DFT results

In2GaAlSb2P2 (space group P1) by WC => calculated band gap 0.51 eV
ordered Mg<sub>0.5</sub>Cd<sub>0.5</sub>Te (space group P4/mmm) by rev-vdW-DF2 => lowest optical phonon at the zone centre (negative if imaginary) 32.25 cm⁻¹
Ge2 Nb1 O8 Zr1 (space group Immm), at 5 GPa by DFT-r2SCAN (remark: without LO-TO splitting) => highest zone-center phonon 824 cm⁻¹
thorium nitride fluoride (ThNF) (space group R-3m) by DD-RSH-CAM => calculated band gap 3.97 eV; vs experiment: band gap 3.0 eV (approximate experimental value)
Hf1 Ir1 Mn1 Rh1 (space group F-43m) by DFT (LDA) => formation energy -0.47 eV per atom
Bi1 In2 S2 Sb1 (space group Cm), -3% uniaxial strain along [010] by rVV10 => volume 30.2 Å³ per atom
In4GaAsSb4 (space group Imm2) by BEEF-vdW (remark: without LO-TO splitting) => highest zone-center phonon 197 cm⁻¹
Ga1 Nb1 Pt1 (space group F-43m) by DFT-PBEsol => shear modulus (Hill average) 72.06 GPa, Young's modulus (Hill average) 191.2 GPa, elastic constant C11 251.0 GPa, elastic constant C12 150.9 GPa, elastic constant C44 91.98 GPa